Simulation summary

DFT-HSE06 run on KTl6In7S14 in R-3 finished: calculated band gap = 1.5 eV
DFT-HSE06 run on Sn2SbTe2 in R3m (remark: without spin-orbit coupling) finished: calculated band gap = 0.2 eV
r2SCANh run on Lu2W2O9 in Cmce finished: calculated band gap = 4.7 eV
r2SCANh run on Lu2Ge2O7 in C2/m finished: calculated band gap = 5.5 eV
HSE06+D3 run on Ga3SeS2 in C2/m finished: calculated band gap = 2.4 eV
DD-r2SCANH with spin-orbit coupling run on RbLi2I2Br in Pmn21 finished: calculated band gap = 6.4 eV
DFT-HSE06 run on Rb2Cu2TiS4 in P42/mcm finished: calculated band gap = 2.6 eV [experiment: band gap 2.19 eV (optical absorption)]
DFT-HSE06 run on Pt3WO6 in R-3 finished: calculated band gap = 0.7 eV